| Compound | Space group | Case | experiment | Method | Theoretical bandgap [eV] |
|---|---|---|---|---|---|
| CaZnAsCl | R-3m | - | - | B3LYP | 2.10 |
| Li3Zn | P4/mmm | - | - | LDA (VWN) | 0.00 |
| wurtzite GaP | P6₃mc, hexagonal | -2.25% (11-20) biaxial strain | GaP (P63mc): band gap = 2.19 eV (nanostructure, film, 10 K, photoluminescence excitation) | r²SCAN | 1.26 |
| intermetallic Au₄AgIn | C2/m, monoclinic | -0.8% [001] uniaxial strain | - | optB86b-vdW | 0.00 |
| zirconium copper germanide Zr₂CuGe | P4/mmm, tetragonal | lattice fixed to that of Ti₂CuGe | - | N12 | 0.00 |
| L12-ordered Fe₃Pt | - | -1.5% (111) biaxial strain | - | HSE | 0.00 |
| Pb₅C₄Ge | I-4m2, tetragonal | - | - | GGA-PBEsol | 0.00 |
| BaSr₃SbBr₅ | Imm2, orthorhombic | - | - | HSE | 2.11 |
| sodium gold cobalt oxide Na₂AuCoO₄ | Cm, monoclinic | +1.5% (100) biaxial strain | - | HSE12s | 4.00 |
| SnPt3S8 | C2/m | on the lattice of SnPt3Se8 | - | HSE06+D3(BJ) | 1.48 |
| lead oxide Pb₃O₄ | Pbam, orthorhombic | +1.5% (100) biaxial strain | unstrained Pb3O4 (red lead, P42/mbc): band gap = 2.14 eV | HSE | 1.83 |
| intermetallic Pt₃Au₆ZnHg₂ | Cmm2, orthorhombic | - | - | HSEsol | 0.00 |
| aluminum rhodium hydride AlRhH₆ | R-3m, rhombohedral | - | - | mTASK | 0.36 |
| intermetallic Cu₂Ni | Cmcm, orthorhombic | lattice fixed to that of Cu₂Al | - | BEEF-vdW | 0.00 |
| In2BP3 | I-4m2 | -1.5% biaxial strain in the (001) plane, other dimensions held | - | HSE | 1.02 |
| lutetium aluminum oxide LuAlO₃ | Imma, orthorhombic | - | - | HSE | 6.29 |